B2 MgLa, (001) in-plane biaxial strain of -1% / DFT-PBE / ρ 4.397 g/cm3 / mean distance to the closest neighbouring atom 3.421 Å / shortest Mg–neighbor distance in the first coordination shell 3.421 Å / longest Mg–neighbour distance in the first coordination sphere 3.421 Å / lattice strain Δd/d0 of the (001) planes 1.173 %
rutile NbO2 (P42/mnm) / DFT-PBEsol / ρ 5.941 g/cm3 / mean distance to the closest neighbouring atom 2.010 Å / a-axis lattice constant 4.919 Å / c-axis length 2.886 Å / average Nb-site bond length (6 nearest neighbors) 2.042 Å; vs experiment: density = 5.9 g/cm³ (rutile type), a = 4.84 Å (rutile)
α-WC / DFT-PBE / ρ 15.47 g/cm3 / mean distance to the closest neighbouring atom 2.207 Å / a-axis lattice constant 2.920 Å / c-axis length 2.847 Å / average W-site bond length (6 nearest neighbors) 2.207 Å; vs experiment: density = 15.77 g/cm³ (hexagonal, theoretical), a = 2.906, c = 2.837 Å (simple hexagonal, 298 K)
MgSeO₄ (Cmcm) / DFT-PBE / ρ 3.637 g/cm3 / mean distance to the closest neighbouring atom 1.730 Å / a-axis lattice constant 5.499 Å / cell length b 8.342 Å / c-axis length 6.658 Å / average Mg-site bond length (6 nearest neighbors) 2.131 Å
PtGe (F4̄3m) / DFT-PBEsol / ρ 10.40 g/cm3 / mean distance to the closest neighbouring atom 2.403 Å / a-axis lattice constant 5.549 Å / shortest interatomic distance involving Pt 2.403 Å
cubic perovskite RbZnF₃ (Pm3̄m) / DFT (r2SCAN) / ρ 4.982 g/cm3 / mean distance to the closest neighbouring atom 2.224 Å / a-axis lattice constant 4.107 Å / average Zn-site bond length (6 nearest neighbors) 2.054 Å; vs experiment: a = 4.11 Å (cubic perovskite, low-temperature phase)
pyrite-type FeTe2 (Pa-3) / rev-vdW-DF2 / ρ 8.450 g/cm3 / mean distance to the closest neighbouring atom 2.580 Å / a-axis lattice constant 6.253 Å / shortest interatomic distance involving Fe 2.580 Å; vs experiment: a = 6.294 Å; FeTe2 (Pnnm): density = 8.094 g/cm³ (300 K)
V₆FeGe (Pm3̄) / DFT-PBE / ρ 6.882 g/cm3 / mean distance to the closest neighbouring atom 2.378 Å / a-axis lattice constant 4.714 Å / average Fe-site bond length (12 nearest neighbors) 2.621 Å